DFT results

DFT-r2SCAN predicts that wurtz-stannite copper zinc silicon sulfide (+0.75% biaxial strain in the (001) plane) has a calculated smallest valence-to-conduction band gap at the same k-point of 1.724 eV. Experiment gives unstrained Cu2ZnSiS4 (wurtz-stannite, Pmn21) a smallest direct gap of 3.32 eV (300 K).
evGW0@r2SCAN predicts that MgZn$_{3}$S$_{4}$ in No. 115 (on the lattice of CdZn3S4) has a calculated smallest valence-to-conduction band gap at the same k-point of 3.910 eV. Experiment gives Zn0.75Mg0.25S (alloy, P63mc) a band gap of 3.95 eV (film, 300 K, optical transmission).
evGW0@r2SCAN gives ZnAgCl3 in P-31m a calculated smallest valence-to-conduction band gap at the same k-point of 4.772 eV.
PBEsol0 predicts that GeSiO$_{4}$ in No. 65 (+3% shear strain between [001] and [100]) has a calculated smallest valence-to-conduction band gap at the same k-point of 5.943 eV.
DFT-HSE06 predicts that Cs$_{3}$SeO$_{4}$H in No. 215 (on the lattice of Cs3SO4H) has a calculated smallest valence-to-conduction band gap at the same k-point of 3.927 eV.
mBJ gives HfO2 in Pca21 (-3% uniaxial strain along [010], other dimensions held) a calculated smallest valence-to-conduction band gap at the same k-point of 6.176 eV. Experiment gives unstrained HfO2 (monoclinic, P21/c) a smallest direct gap of 5.61 eV (powder, 300 K, diffuse reflectance).
rVV10 gives Tl2Pb2S3 in C2/m a calculated smallest valence-to-conduction band gap at the same k-point of 0.843 eV.
DFT-HSE06 gives SrB$_{2}$HfO$_{6}$ in No. 167 a calculated smallest valence-to-conduction band gap at the same k-point of 7.151 eV.
DFT-HSE06 gives Sr$_{4}$S$_{2}$BrCl$_{3}$ in No. 8 a calculated smallest valence-to-conduction band gap at the same k-point of 4.869 eV.
DFT-HSE06 predicts that HInO$_{2}$ in No. 160 has a calculated smallest valence-to-conduction band gap at the same k-point of 3.928 eV. Measurements on HInO2 (Pmn21) find an optical gap of 3.7 eV (at an unstated temperature, by diffuse reflectance, on a powder).
GW (G0W0@r2SCAN) predicts that orthorhombic potassium niobate has a calculated smallest valence-to-conduction band gap at the same k-point of 4.428 eV.
DFT-HSE06 predicts that strontium zinc oxide (SrZnO$_{2}$) in No. 166 (-2% biaxial strain in the (10-10) plane) has a calculated smallest valence-to-conduction band gap at the same k-point of 4.554 eV. Experiment gives SrZnO2 (Pnma) a band gap of 3.95 eV (nanostructure, optical absorption edge).
DFT-r2SCAN gives YWN$_{3}$ in No. 161 (at 10 GPa) a calculated smallest valence-to-conduction band gap at the same k-point of 1.889 eV.
TM predicts that zinc gallium selenide (ZnGa$_{2}$Se$_{4}$) in No. 111 has a calculated smallest valence-to-conduction band gap at the same k-point of 1.542 eV. In the lab, ZnGa2Se4 (defective stannite, I-42m) shows a band gap of 2.44 eV (single crystal, 0 K, temperature-dependent optical absorption).
DD-RSH-CAM predicts that Cd$_{2}$Hg$_{2}$ZnS$_{5}$ in No. 160 (+0.75% biaxial strain in the (0001) plane) has a calculated smallest valence-to-conduction band gap at the same k-point of 1.448 eV.
M08-SO gives AuGaTe$_{2}$ in No. 1 (+1% biaxial strain in the (001) plane, other dimensions held) a calculated smallest valence-to-conduction band gap at the same k-point of 2.957 eV.